Calculated properties

Compound & Symmetry & System & Method & Remark & Result & expt. \\
\hline
LuInGa$_2$O$_6$ & R3, No. 146 & - & MACE-MPA-0 (machine-learned potential) & - & volume 12 Å³ per atom & - \\
wolframite-type MnO$_4$W & - & no spin & PBEsol & - & lattice constant a 4.508 Å; lattice constant b 5.482 Å; lattice constant c 4.743 Å; density 8.578 g/cm³; mean distance to the nearest neighbour 1.903 Å & MnO4W (monoclinic wolframite, P2/c): a = 4.823, b = 5.753, c = 4.992 Å (1.5 K, diffraction, on the paper's own axes); MnO4W (wolframite, P2/c): density 7.228 g/cm³ (298 K, X-ray diffraction) \\
Ca & Im-3m & - & WC & - & volume 40 Å³ per atom & Ca (Fm-3m): volume 43.93 Å³/atom (298 K, diffraction) \\
ilmenite-type CaSnO$_3$ & - & - & rev-vdW-DF2 & - & volume 14 Å³ per atom & volume 13.29 Å³/atom (diffraction) \\
Mg$_2$BiVO$_6$ & Cmcm, No. 63 & - & PBE+U & - & energy of formation -2.5 eV per atom & - \\
RuCd2Al & Pm & - & PBEsol & - & energy of formation 0.1 eV per atom & - \\
hcp Cu & P63/mmc & +1% uniaxial strain along [11-20] & PBE & - & lattice constant c 4.188 Å; density 8.760 g/cm³; mean distance to the nearest neighbour 2.568 Å; shortest distance from Cu to its first shell of neighbours 2.568 Å; longest distance from Cu to its first shell of neighbours 2.597 Å; mean transverse strain -0.339 % & unstrained Cu (fcc, Fm-3m): density 8.9 g/cm³ \\
Be$_3$CoFe$_8$O$_{16}$ & P$\bar{4}$m2, No. 115 & - & r²SCAN & - & largest spin moment on one atom 4.100 μB & - \\
Sn$_3$AlN & Pm$\bar{3}$m, No. 221 & - & HSE03 & - & calculated band gap 0.0 eV & - \\
NaV4BiO8 & R3m & - & PBE & doubtful & density 5.886 g/cm³; mean distance to the nearest neighbour 1.982 Å; lattice constant a 5.759 Å; lattice constant c 16.61 Å; mean distance from the V site to its first shell of neighbours 2.004 Å & - \\
ordered Ga$_{0.5}$Al$_{0.5}$N & Pm, No. 6 & - & PBEsol & doubtful & hole mass (harmonic mean over directions) 0.848 m_e & - \\
Hf2CoPtSi4 & Pm & - & MACE-MPA-0 (machine-learned potential) & doubtful: it relaxed to a cell whose proportions differ from the given one's by over 8%; without LO-TO splitting & top optical phonon 320 cm⁻¹ & - \\
CsCl-type RuAl & - & +0.8% uniaxial strain along [001] & PET-MAD-S 1.6 (machine-learned potential) & - & energy relative to the unstrained cell 0.597 meV/atom; uniaxial stress, positive in tension 1.778 GPa & - \\
IrCuAl$_2$ & P6$_3$mc, No. 186 & -1.2% uniaxial strain along [1-100] & PBEsol & - & mean transverse strain 0.353 % & - \\
Fe$_2$PtNi & Pmmm, No. 47 & on the lattice of Fe2PtPd & PW91 & - & density of states within about 0.2 eV of the Fermi level 0.700 states/eV per atom; mean Fermi velocity 4.103 10⁵ m/s; spin polarisation near the Fermi level -54.80 %; largest spin moment on one atom 2.905 μB & - \\
SnHfO$_4$ & P$\bar{4}$2$_1$m, No. 113 & -3% uniaxial strain along [110] & r²SCAN & - & hole mass (harmonic mean over directions) 1.707 m_e; energy relative to the unstrained cell 14.33 meV/atom; uniaxial stress, positive in tension -12.29 GPa & - \\
TaGe & F$\bar{4}$3m, No. 216 & - & PBE & - & volume 25 Å³ per atom & - \\
Zr4Co7Ge6 & Im-3m & - & r²SCAN & - & density of states within about 0.4 eV of the Fermi level 0.462 states/eV per atom & - \\
TlCl & Cmcm, No. 63 & -0.5% biaxial strain in the (100) plane & PBEsol & - & volume 29 Å³ per atom & unstrained TlCl (Pm-3m): volume 29.68 Å³/atom (diffraction) \\
WAl$_5$ & P6$_3$22, No. 182 & +0.8% uniaxial strain along [0001] & EAM (force field) & - & energy relative to the unstrained cell 0.292 meV/atom; uniaxial stress, positive in tension 0.685 GPa & - \\
VMn$_2$Al & P4/mmm, No. 123 & - & PBE & doubtful: the average over energy may be far from the value at the Fermi level itself, and can even change the other way & spin polarisation near the Fermi level -69.30 % & - \\
CuPt-ordered Ga2PAs & R3m & +1.5% biaxial strain in the (0001) plane & GFN1-xTB (tight binding) & without LO-TO splitting & top optical phonon 301 cm⁻¹ & - \\
Sn5GeSi10 & P2 & - & PET-MAD-S 1.6 (machine-learned potential) & - & volume 24 Å³ per atom & - \\
ordered In$_{0.4}$Al$_{0.6}$As & C2, No. 5 & -1.5% biaxial strain in the (001) plane & PBE0@PBE & - & calculated smallest direct gap 2.436 eV & - \\